SrPbTi2O6 (space group P4mm, #99) was studied in HSE03, where its computed Eg (direct) equals 3.301 eV. Within GW (G₀W₀@LDA), GaAl2PAs2 (space group P3m1, #156) (+0.5% uniaxial deformation along [0001]) is found to have a computed Eg (direct) of 1.927 eV. Within DFT-PBEsol, WZ AlAs (in the GaAs lattice) is found to have a computed Eg (direct) of 1.708 eV. As measured, unstrained AlAs (zinc blende, F-43m) has a smallest direct gap of 2.9 eV (photoresponse of surface barrier contact). HfSiC2 (space group P3m1, #156) (in the TiSiC2 lattice) was studied in SCAN, where its computed Eg (direct) equals 1.081 eV. GaP was studied in DFT-HSE06, where its computed Eg (direct) equals 2.555 eV. Experiment gives it a smallest direct gap of 2.74 eV (approximate). half-Heusler ScPdSb (space group F-43m, #216) (biaxial ε∥ = +2.25%, (110) plane) was studied in DFT (LDA) (remark: doubtful: the gap is so narrow that the bands may be crossed or inverted), where its computed Eg (direct) equals 0.983 eV. Within PBEsol0, Cs4PtPd (space group R-3m, #166) is found to have a computed Eg (direct) of 1.909 eV. Within PBE0, HfZrSi2O8 (space group P2, #3) (in the HfTiSi2O8 lattice) is found to have a computed Eg (direct) of 6.640 eV.